When TaMn4Al3 (space group #123) is calculated with PET-OMat-S (machine-learned potential), the average volume per atom is 13.2 A^3/atom.

We ran HSE06+D3(BJ) on NbW3S4Se4 (space group Imm2) and found that its average volume per atom is 18.2 A^3/atom.

When Zr5Sn2C3 (space group R-3m) is calculated with PET-OMAD-S (machine-learned potential), the average volume per atom is 16.6 A^3/atom.

When Sc5HfN6 (space group #12) (ε_[100] = -1%, uniaxial) is calculated with GGA-PBEsol, the average volume per atom is 11.1 A^3/atom.

We ran GGA-PBEsol on In2Ga2GeO8 (space group #12) (biaxial ε∥ = -1%, (001) plane) and found that its average volume per atom is 12.4 A^3/atom.

In experiments on LaGaO3 (Pnma), the volume is 11.74 Å³/atom (diffraction). When lanthanum gallate (space group #221) is calculated with PBEsol+D3, the average volume per atom is 11.7 A^3/atom.

When SbAl7As8 (space group #25) is calculated with GFN1-xTB (tight binding), the average volume per atom is 22.5 A^3/atom.

As measured, La (Fm-3m) has a volume of 37.03 Å³/atom (diffraction). We ran GGA-PBEsol on lanthanum (space group #139) and found that its average volume per atom is 33.8 A^3/atom.

When Ag3NO3Se (space group #161) is calculated with PET-MAD-S 1.6 (machine-learned potential), the average volume per atom is 14.9 A^3/atom.

When Ba2AlSiP (space group #11) is calculated with GGA-PBEsol, the average volume per atom is 31.3 A^3/atom.

When Ge5SnSe4Te2 (space group #25) is calculated with GGA-PBEsol, the average volume per atom is 23.5 A^3/atom.

When PbSn2Mg2Te5 (space group I4mm) is calculated with GGA-PBEsol, the average volume per atom is 29.8 A^3/atom.

We ran MACE-MPA-0+D3(BJ) (machine-learned potential) on Cs2NpBr6 (space group #225) and found that its average volume per atom is 37.9 A^3/atom.

When TiNb2CoCu6 (space group P4mm) is calculated with PET-OMat-S (machine-learned potential), the average volume per atom is 13.5 A^3/atom.

When ZrTi3Co2Si2 (space group #6) is calculated with PET-OMat-S (machine-learned potential), the average volume per atom is 15.2 A^3/atom.

We ran DFT-LDA on RaCrS2 (space group #129) and found that its average volume per atom is 23.2 A^3/atom.

As measured, unstrained SrSiO3 (C2/c) has a volume of 14.87 Å³/atom (293 K, diffraction). When cubic perovskite strontium metasilicate (biaxial ε∥ = -1%, (001) plane) is calculated with rigid-ion Morse (force field), the average volume per atom is 10.4 A^3/atom.

We ran r2SCAN meta-GGA on TiV5 (space group P-3m1) and found that its average volume per atom is 13.9 A^3/atom.

We ran SCAN+rVV10 on La2InTe (space group #63) and found that its average volume per atom is 33.2 A^3/atom.

When Ti2NbMn3 (space group #123) (ε_[001] = -0.75%, uniaxial) is calculated with GGA-PBEsol, the average volume per atom is 13.0 A^3/atom.

We ran MACE-MPA-0 (machine-learned potential) on Rb3OsO4 (space group I4/mmm) and found that its average volume per atom is 20.6 A^3/atom.

We ran DFT-LDA on AgCuCl6 (space group #148) (remark: doubtful: it relaxed to a cell whose proportions differ from the given one's by over 8%) and found that its average volume per atom is 19.7 A^3/atom.

We ran WC on Ca4Bi2O (space group I4/mmm) (+0.5% uniaxial strain along [100]) and found that its average volume per atom is 26.0 A^3/atom.

When Al3MoRu2 (space group #123) is calculated with r2SCAN+rVV10, the average volume per atom is 13.8 A^3/atom.